DFT results

compound, symmetry, system, functional, remark, result, experiment
TaNbN2, P-6m2, -2.4% biaxial strain in the (0001) plane, r2SCAN meta-GGA, -, density of states N(E) averaged over approximately EF ± 0.2 eV 0.042 states/eV per atom, -
Tb₂Mn₁₂P₇, #174, -, DFT (PBE), -, cell length a 9.291 Å; unit-cell edge length c 3.604 Å, -
Fe₃NiP₄, #6, -, DFT (PBEsol), -, heat of formation -0.7 eV/atom, -
CaCeRu₂O₆, #155, under an applied pressure of 2 GPa, PET-OMat-S (machine-learned potential), -, V/N 12 Å³ per atom, -
ordered CdSe₀.₅Te₀.₅, #160, biaxially strained by +1.5% in the (0001) plane, Stillinger-Weber (force field), -, "energy difference ΔE with respect to the unstrained lattice 3.873 meV per atom; average in-plane normal stress (+ tensile, − compressive) 1.354 GPa", -
CsMnSn₃O₈, #7, -, PBE+U, -, V/N 14 Å³ per atom, -
zinc-blende ScN, -, -, DFT (PBE), -, V/N 15 Å³ per atom, ScN (Fm-3m): volume 11.46 Å³/atom (diffraction)
SnO₂, #20, -, DFT (PBE), -, ρ 3.546 g/cm3; average nearest-neighbour interatomic distance 1.951 Å; cell length a 5.743 Å; unit-cell parameter b 10.05 Å; unit-cell edge length c 9.785 Å; average of the 4 shortest interatomic distances from the Sn site 1.960 Å, "SnO2 (cassiterite, P42/mnm): density 7 g/cm³ (synthetic)"
ordered Zn₀.₅Cd₀.₅WO₄, #3, +0.8% uniaxial deformation along [100], DFT (PBE), -, electron effective mass m* 1.69 m₀, -
Au, #225, -, DFT-LDA, -, bulk modulus 193 GPa, "bulk modulus 169 GPa (polycrystal, hard-drawn)"
Li₂BiSbS₄, #51, -, r2SCAN meta-GGA, -, cell length a 5.556 Å; unit-cell parameter b 5.352 Å; unit-cell edge length c 11.15 Å; ρ 4.736 g/cm3; average nearest-neighbour interatomic distance 2.674 Å, -
TiWO5, Pmn21, -2.4% biaxial strain in the (001) plane, DFT (PBE), -, calculated minimum direct energy gap 1.099 eV, -
LaScAl₂O₆, #44, under an applied pressure of 1.5 GPa, DFT (PBEsol), without LO-TO splitting, top zone-centre optical mode 757 cm^-1, -
SnSi4C5, I-4m2, +1.12% shear strain between [110] and [001], GFN1-xTB (tight binding), -, hole conductivity effective mass (directional harmonic mean) 0.791 m₀; energy difference ΔE with respect to the unstrained lattice 0.649 meV per atom; shear component of the stress tensor 1.589 GPa, -
Sr2TiRuO6, P4/mmm, +3% uniaxial strain along [100], DFT (PBEsol), -, density of states N(E) averaged over approximately EF ± 0.2 eV 0.362 states/eV per atom, -
ZrN, #225, lattice parameters set to NbN values, SCAN, doubtful, mean carrier speed at the Fermi energy 11.40 10⁵ m/s, -
GaNbC₂, #186, -, DFT (PBEsol), -, cell length a 3.454 Å; unit-cell edge length c 10.28 Å; ρ 5.836 g/cm3; average nearest-neighbour interatomic distance 2.023 Å; minimum first-shell coordination distance d_min of Ga 2.061 Å; longest Ga–X distance (X = first-shell neighbor) 2.122 Å, -
Cd₂SnMgO₄, #25, -, PET-MAD-S 1.6 (machine-learned potential), -, V/N 16 Å³ per atom, -
BaPbV₂O₆, #187, -, r2SCAN meta-GGA, -, calculated energy band gap 0.4 eV, -
CuInF₄, #166, -, vdW-DF-cx, -, calculated energy band gap 0.0 eV, -
antiperovskite Mn₃ZnC, -, ferromagnetic configuration, LAK, -, net magnetic moment μ 1.9 μB/atom, "Mn3ZnC (perovskite, Pm-3m): saturation moment per atom 0.6 μB"
ordered Cs₀.₅K₀.₅Cl₀.₅I₀.₅, #160, applied [11̄00]–[0001] shear of +3.38%, HSE06@PBE, -, calculated energy band gap 4.7 eV, -
ScPb2TaO6, Amm2, +0.5% uniaxial strain along [001], MACE-MPA-0 (machine-learned potential), -, frequency of the lowest Γ-point optical mode (negative values denote imaginary frequencies) 40.01 cm^-1, -
Mo₂F₅, #15, -, DFT (PBEsol), not the ground state, net magnetic moment μ 1.0 μB/atom, -